Simulation summary

Crystal, Space group, System, expt., Theory, Remark, Result
Zr-Co-Pt compound ZrCoPt2, "I4/mmm, #139", -, -, SevenNet-l3i5 (machine-learned potential), -, B0 199 GPa
CuInTe2, I-42d, -, "band gap = 0.97 eV (chalcopyrite, single crystal, 1.1e+17 carriers per cm³, 300 K, n-type, annealed in In, optical absorption)", HSE06 hybrid DFT, -, theoretical widest DOS gap near the Fermi level EF 1.038 eV; theoretical occupied-unoccupied gap 1.038 eV
V-Ru-Zn compound VRu2Zn, "Fm-3m, #225", "(110) surface, 4.2 Å film", -, r2SCAN meta-GGA, -, electronic density of states near the Fermi level (within about 0.2 eV) 1.080 states/eV per atom
Al2In3AsSb4, "C2, #5", -, -, r2SCAN meta-GGA, -, E_f -0.29 eV/atom
RbLaSe2, R-3m, -, -, GW (G0W0@r²SCAN), -, theoretical direct band gap 3.743 eV
W2B3 (tungsten boride), "Imm2, #44", "(100) surface, 7.6 Å film", -, r²SCAN+SOC, -, electronic density of states near the Fermi level (within about 0.2 eV) 0.307 states/eV per atom
Fe-Rh-Zn compound Fe4Rh5Zn, "P4/mmm, #123", -, -, PET-OMat-S (machine-learned potential), -, lowest optical-branch frequency at the BZ center (negative for an imaginary mode) 69.75 cm⁻¹
RuCo2Al, Fm-3m, -, -, PET-OMat-S (machine-learned potential), -, B0 186 GPa
VTeSe4, "C2/m, #12", -, -, r2SCAN meta-GGA, -, electronic density of states near the Fermi level (within about 0.4 eV) 0.305 states/eV per atom; near-EF spin polarization 49.32 %; maximum site-projected spin moment 1.596 μ_B
aluminum vanadate (AlVO4), "Cmcm, #63", -, -, GAM, doubtful, me* 2.53 mₑ
Ti6Bi2N (titanium bismuth nitride), "P-3m1, #164", "(0001) surface, 19.2 Å film", -, r²SCAN+rVV10+SOC, -, surface energy 1.75 J/m^2
carbon (C), "R-3m, #166", "P_{C} defect (site 1 of 2), 1 in 64", -, rMS-RPBEl, doubtful: it includes the strain energy of another functional's geometry, ΔE_sub 3.02 eV
Au3In3BiSb2, P3m1, "(11-20) surface, 9.3 Å film", -, r2SCAN meta-GGA, -, theoretical bandgap 0.00 eV
Cu2B2S3Se, "C2, #5", "As_{S} defect (site 2 of 2), 1 in 12", -, r2SCAN meta-GGA, -, unit cell dimension a 10.48 angstrom; b-axis lattice constant 5.035 angstrom; c lattice constant 5.141 angstrom; avg. dopant–NN distance (2 neighbors) 2.053 angstrom; change in average atomic volume 1.224 %
ε-molybdenum trioxide, -, "Sn_{Mo} defect, 1 in 8", -, vdW-DF, doubtful: it includes the strain energy of another functional's geometry, ΔE_sub 6.75 eV
Ba7Bi3O2, I4/mmm, "neutral Bi vacancy (12-fold site), 24-atom cell, from the pure elements", -, r2SCAN meta-GGA, -, formation energy 4.44 eV
RbCl3 (rubidium chloride), "P-1, #2", "Se_{Cl} defect (site 2 of 3), 1 in 18", -, DFT (PBEsol), -, total magnetization of the cell 1 μ_B; maximum site-projected spin moment 0.434 μ_B
Nb2Se3Te, "P-6m2, #187", -, -, r2SCAN meta-GGA, -, electronic density of states near the Fermi level (within about 0.4 eV) 0.770 states/eV per atom
indium niobate (InNbO4), "P2/c, #13", -, "bulk modulus = 179 GPa (powder, synchrotron X-ray diffraction under pressure)", SevenNet-0 (machine-learned potential), -, B0 153 GPa
WMo2VTe8 (tungsten molybdenum vanadium telluride), "P3m1, #156", "neutral Te_{i} defect, 36-atom cell", -, HSE06 hybrid DFT, "doubtful: the cells may differ in a second way, such as a distortion that only some of them made, so their differences needn't come from the stated change", theoretical occupied-unoccupied gap 0.199 eV
MoTaS2Se2, "P2/m, #10", "free-standing 2D crystal, 2 layers", -, EV93, -, work function 5.03 eV
Ni-In compound NiIn3, "P4_2/mnm, #136", "(100) surface, 6.8 Å film", -, r2SCAN meta-GGA, -, electronic density of states near the Fermi level (within about 0.2 eV) 0.708 states/eV per atom
Hf5Si3 (hafnium silicide), "P6_3/mcm, #193", "W_{Si} defect, 1 in 12", -, SCAN+rVV10, -, electronic density of states near the Fermi level (within about 0.4 eV) 0.544 states/eV per atom
La6Ga2NO, Fm-3m, -, -, r²SCAN+D3(BJ)-ATM, -, electronic density of states near the Fermi level (within about 0.4 eV) 0.535 states/eV per atom